When HoNi2Ge2 (space group I4/mmm) is calculated with DFT-PBEsol (remark: not the ground state), the atomic volume is 15.7 Å³/atom. When HfRhZn2 (space group Cmm2) is calculated with PET-MAD-S 1.6 (machine-learned potential) (remark: doubtful: it relaxed to a cell whose proportions differ from the given one's by over 8%), the atomic volume is 15.9 Å³/atom. We ran DFT-PBEsol on MgZn₅STe₂Se₃ (space group Pm, No. 6) and found that its atomic volume is 24.3 Å³/atom. We ran MS-PBEl on K₂PtTe₂ (space group Immm, No. 71) and found that its atomic volume is 34.2 Å³/atom. We ran MACE-MPA-0 (machine-learned potential) on Y₃TiO₆ (space group R3, No. 146) and found that its atomic volume is 13.6 Å³/atom. We ran DFT-PBEsol on YInV₂O₈ (space group I-4m2, No. 119) and found that its atomic volume is 12.7 Å³/atom. We ran PET-OMAD-S (machine-learned potential) on MgAg₃ZnGa (space group P2₁/m, No. 11) and found that its atomic volume is 16.6 Å³/atom. When Pb₂Si₂GeC₃ (space group Amm2, No. 38) is calculated with DFT-r2SCAN, the atomic volume is 17.0 Å³/atom. When SrMg2Ag4 (space group I4/mmm) is calculated with PET-OMat-S (machine-learned potential), the atomic volume is 21.9 Å³/atom. We ran MS-B86bl on Co3PdZr2Si4 (space group C222) and found that its atomic volume is 13.9 Å³/atom. We ran DFT-PBEsol on Fe₃Co₂NiGe₃ (space group Amm2, No. 38) and found that its atomic volume is 12.1 Å³/atom. We ran SCAN on TaSiGe (space group P3112) and found that its atomic volume is 15.0 Å³/atom. When Y₃Se₂ (space group R-3c, No. 167) is calculated with PET-OMAD-S (machine-learned potential), the atomic volume is 26.3 Å³/atom. Experiment gives CoPt3 (Pm-3m) a volume of 14.06 Å³/atom (diffraction). We ran MEAM (force field) on CoPt₃ (space group R-3m, No. 166) and found that its atomic volume is 14.4 Å³/atom. When BaSiGe (space group P213) is calculated with DFT-r2SCAN, the atomic volume is 26.6 Å³/atom. We ran DFT-PBEsol on Sr2B4SnPbS12 (space group P-1) and found that its atomic volume is 22.6 Å³/atom. When IrSbTe (space group P2₁3, No. 198) is calculated with DFT-PBEsol, the atomic volume is 21.7 Å³/atom. We ran DFT-r2SCAN on CaY₂GaO (space group P4/mmm, No. 123) and found that its atomic volume is 20.8 Å³/atom. When Ru₂Ni (space group Cmcm, No. 63) is calculated with DFT-PBEsol, the atomic volume is 12.4 Å³/atom. When YCu₃Ga₂ (space group P6₃/mmc, No. 194) is calculated with DFT-PBEsol, the atomic volume is 15.7 Å³/atom. We ran LDA+U on plutonium oxyfluoride (PuOF) (space group P4/nmm, No. 129) and found that its atomic volume is 14.5 Å³/atom. When Sc3Sn (space group Pm-3m) is calculated with PET-MAD-S 1.6 (machine-learned potential), the atomic volume is 22.8 Å³/atom. We ran DFT-r2SCAN on CaTaIr (space group P4/nmm, No. 129) and found that its atomic volume is 23.5 Å³/atom. We ran DFT-HSE06 on InGa₅Al₂As₈ (space group C2, No. 5) and found that its atomic volume is 23.6 Å³/atom. We ran DFT-PBEsol on BaMgIn3Ga (space group P3m1) and found that its atomic volume is 26.6 Å³/atom. When Cr₄GeC₂As (space group P-6m2, No. 187) is calculated with DFT-PBEsol, the atomic volume is 10.9 Å³/atom. When Zr₃TaSi₄C₈ (space group P1, No. 1) is calculated with DFT-PBEsol, the atomic volume is 12.4 Å³/atom. We ran DFT-PBEsol on MnRh₂Si (space group I4/mmm, No. 139) and found that its atomic volume is 12.9 Å³/atom. We ran DFT-r2SCAN on Pd₃Ag₄ (space group Immm, No. 71) and found that its atomic volume is 16.2 Å³/atom. When Ga6N5P (space group R3) is calculated with DFT-r2SCAN, the atomic volume is 12.7 Å³/atom. When U2N2Te (I4/mmm) is measured, the volume is 19.80 Å³/atom (diffraction). When U₂N₂Te (space group I4/mmm, No. 139) is calculated with PBEsol+D3(BJ)-ATM, the atomic volume is 17.5 Å³/atom. When Ca₃ZnN (space group Pm-3m, No. 221) is calculated with DFT-r2SCAN, the atomic volume is 23.1 Å³/atom.